First-principles data

Cd2GeSiN4 [I-42m] | PET-OMAD-S (machine-learned potential) | volume 12 Å³ per atom
NbRb2SeCl5 [I4mm] | HSE | volume 31 Å³ per atom
AgScSe2 [P3m1] | SevenNet-l3i5+D3(BJ) (machine-learned potential) | volume 23 Å³ per atom
Ga2TeSe [P63mc] | vdW-DF2 | volume 32 Å³ per atom
Sc4RhNi2Ga [R-3m] | GGA-PBEsol | volume 16 Å³ per atom
InMnAsSe [R3m] | GGA-PBEsol (remark: not the ground state) | volume 26 Å³ per atom
As4Te2S [R-3m] | vdW-DF-cx | volume 24 Å³ per atom
CoSb2O6 [P-31m] | PET-OMat-S (machine-learned potential) | volume 12 Å³ per atom [measured: CoSb2O6 (P42/mnm): volume 11.14 Å³/atom (diffraction)]
FeCo5Ti6 [Immm] | r²SCAN | volume 13 Å³ per atom
Ba2InBi5 [I4mm] | PET-OMat-S (machine-learned potential) | volume 35 Å³ per atom
BaSiCl6 [Fm-3m] | LDA | volume 34 Å³ per atom
ZrKCl3 [P63/mmc] | r²SCAN | volume 26 Å³ per atom
LiTbNiSn [F-43m] | GGA-PBEsol | volume 17 Å³ per atom
Sc3BiSe2 [Immm] | PET-OMAD-S (machine-learned potential) | volume 22 Å³ per atom
MnCo3Ni12 [P4/mmm] | MEAM (force field) | volume 11 Å³ per atom
BiSb3P4Se4 [P1] | r2SCAN+D3(BJ) | volume 28 Å³ per atom
Ni2Co2IrSi10 [R3m], pressure: 3 GPa | GGA-PBEsol | volume 13 Å³ per atom
Ag2CdSiS2Se2 [C2], +0.8% biaxial strain in the (001) plane | GGA-PBEsol | volume 23 Å³ per atom
CoAu2MgC [P4/mmm] | r²SCAN | volume 14 Å³ per atom
Cd4SSe2Te [P-4m2], +1% uniaxial strain parallel to [001] | HSE | volume 30 Å³ per atom
RhIr2Se8 [P-1] | SOGGA11 | volume 19 Å³ per atom
W3Te4 [P63/m] | HSE | volume 24 Å³ per atom
Ag2Au5V [I4/mmm] | GGA-PBEsol | volume 17 Å³ per atom
VKN2 [Fd-3m] | PET-MAD-S 1.6+D3(BJ) (machine-learned potential) | volume 17 Å³ per atom
AlB2N3 [P-3m1] | rev-vdW-DF2 | volume 11 Å³ per atom
GaRhV6 [Pm-3], (110) in-plane biaxial strain of -0.75% | GGA-PBEsol | volume 13 Å³ per atom
Ge2Sb2Se5 [Cm], +1.5% uniaxial strain parallel to [100] | GGA-PBEsol | volume 25 Å³ per atom
BaIr2Cd5 [Immm] | MACE-MPA-0 (machine-learned potential) | volume 25 Å³ per atom
Hf2O [P-3m1] | WC | volume 15 Å³ per atom
YLaO3 [R-3], 50% unlike-species pairs, R-3 ordering | r²SCAN | volume 16 Å³ per atom
PdBaO3 [P63/mmc] | BEEF-vdW | volume 16 Å³ per atom
Ta2BaS6 [C2/m], (100) in-plane biaxial strain of -1% | GGA-PBEsol | volume 26 Å³ per atom